[MACE-MPA-0 (machine-learned potential)] monoclinic Mo3VS2Se6 (Pm) (remark: doubtful: it includes the strain energy of another functional's geometry): ΔE_f = -0.70 eV atom⁻¹
[GGA-PBEsol] orthorhombic Ta4Nb3VW4Mo4 (Amm2): cell volume per atom = 16.2 Å^3/atom
[RS-DDH] monoclinic Ag2CrGaO4 (C2/m), neutral O-site vacancy (next to 1 Ag and 3 Ga), 32-atom supercell: computed widest band gap in the vicinity of the Fermi level = 1.749 eV, computed HOMO-LUMO gap = 1.749 eV, total spin magnetic moment of the cell = 0.000 Bohr magnetons, maximum local spin moment = 2.575 Bohr magnetons
[r²SCAN] orthorhombic Rh3CoRu3Ti (Pmm2): computed band gap E_g = 0.00 eV
[GGA-PBEsol] cubic EuPtGe (P2_13), (001) slab, 6.5 Å thin film (remark: doubtful: the cells may differ in a second way, such as a distortion that only some of them made, so their differences needn't come from the stated change): surface formation energy = 1.23 J m⁻²
[r²SCAN] tetragonal LaCuAuGe2 (I-4m2): electronic density of states near the Fermi level (within about 0.4 eV) = 0.264 states/eV per atom
[LDA] tetragonal YCu4Zn2 (I4/mmm), neutral antisite Y on the Cu sublattice, 28-atom simulation cell, with respect to the elemental phases (remark: doubtful: it includes the strain energy of another functional's geometry): formation energy E_f = 0.91 eV
[HSE] LaPdAuSn2 (P-1), neutral Pd-on-Au antisite, 30-atom cell: electronic density of states near the Fermi level (within about 0.4 eV) = 0.368 states/eV per atom
[PET-MAD-S 1.6 (machine-learned potential)] monoclinic TlHfSe2Cl (P2_1/m): K_0 = 29 GPa
[r²SCAN] monoclinic In2Se (C2/m), substitutional Tl on the In site (next to 4 In and 2 Se), substitution level 1/16: electronic density of states near the Fermi level (within about 0.4 eV) = 0.164 states/eV per atom
[r²SCAN] tetragonal MgCu2SnTe4 (P-42m), substitutional Cd on the Cu site, 6.25% Cd doping: lattice parameter a = 6.244 Å, c-axis length = 6.232 Å, average distance from the dopant site to its 4 nearest neighbors = 2.826 Å, volume change per atom = 1.345 %
[r²SCAN] orthorhombic Cu2SnSSe2 (Cmc2_1), (110) slab, 17.6 Å thin film: avg. NN distance r_NN = 2.345 Å, separation of the film's two opposite outermost atomic planes = 16.12 Å, shortest interatomic distance = 2.179 Å
[AM05] cubic CdZnS2 (F-43m), neutral interstitial S, 32-atom supercell: computed widest band gap in the vicinity of the Fermi level = 0.854 eV, computed HOMO-LUMO gap = 0.854 eV
[PBEsol+SOC] cubic HfV2O7 (Pa-3), substitutional C on the O site (next to 2 V), substitution level 1/28 (remark: doubtful: differences from other cells or methods may come from unequal k-meshes, smearings or other settings): maximum local spin moment = 0.689 Bohr magnetons
[r2SCAN+D3(BJ)] monoclinic Sn5S6Se4 (Cm), substitutional Cl on the Se site (site 3 of 4), substitution level 1/8: lattice parameter a = 13.83 Å, unit-cell edge length b = 3.727 Å, c-axis length = 14.31 Å, average distance from the dopant site to its 3 nearest neighbors = 2.795 Å, volume change per atom = 0.690 %
[GGA-PBEsol] monoclinic Pt4CuSn (C2/m), (100) slab, 4.4 Å thin film: work function Φ = 5.14 eV
[MACE-MPA-0 (machine-learned potential)] hexagonal HgO (remark: doubtful: it includes the strain energy of another functional's geometry): ΔE_f = -0.38 eV atom⁻¹ [experiment: formation enthalpy -90.5 kJ/mol, or -0.469 eV/atom (yellow, hexagonal)]
[GGA-PBEsol] tetragonal TiNbMoAl (P4mm): θ_D from the mean sound velocity = 438.8 K
[M05-2X] ferroelectric LiNbO3, substitutional La on the Nb site, substitution level 1/8: computed widest band gap in the vicinity of the Fermi level = 5.534 eV, computed HOMO-LUMO gap = 5.534 eV, total spin magnetic moment of the cell = 2 Bohr magnetons, maximum local spin moment = 0.621 Bohr magnetons [experiment: undoped LiNbO3 (R3c): band gap 3.95 eV (optical absorption)]
[r2SCAN+D3(BJ)] orthorhombic NbWSSe3 (Pmn2_1), nanosheet, 2 layers thick: electronic density of states near the Fermi level (within about 0.2 eV) = 0.414 states/eV per atom
[BLYP] cubic PtGe2 (Fm-3m) (remark: doubtful: it includes the strain energy of another functional's geometry): ΔE_f = -0.18 eV atom⁻¹
[HISS] GaAl2As3 (Pmn21), (100) surface, 10.0 Å film: computed direct band gap = 2.016 eV
[HISS] cubic K2NaIrH6 (Fm-3m): computed band gap E_g = 4.55 eV
[vdW-DF3-opt2] hexagonal Hf3Ta2Ge3 (P6_3/mcm), neutral interstitial Ne atom, 32-atom supercell: electronic density of states near the Fermi level (within about 0.4 eV) = 0.521 states/eV per atom